How well do first-principles methods describe C14H6AgN7O3 (Cm)?

### Volume
| source | value | notes |
|---|---|---|
| r2SCAN+rVV10 | 11.72 Å³/atom | calculated |
| lab | 12.34 Å³/atom | 160 K, diffraction |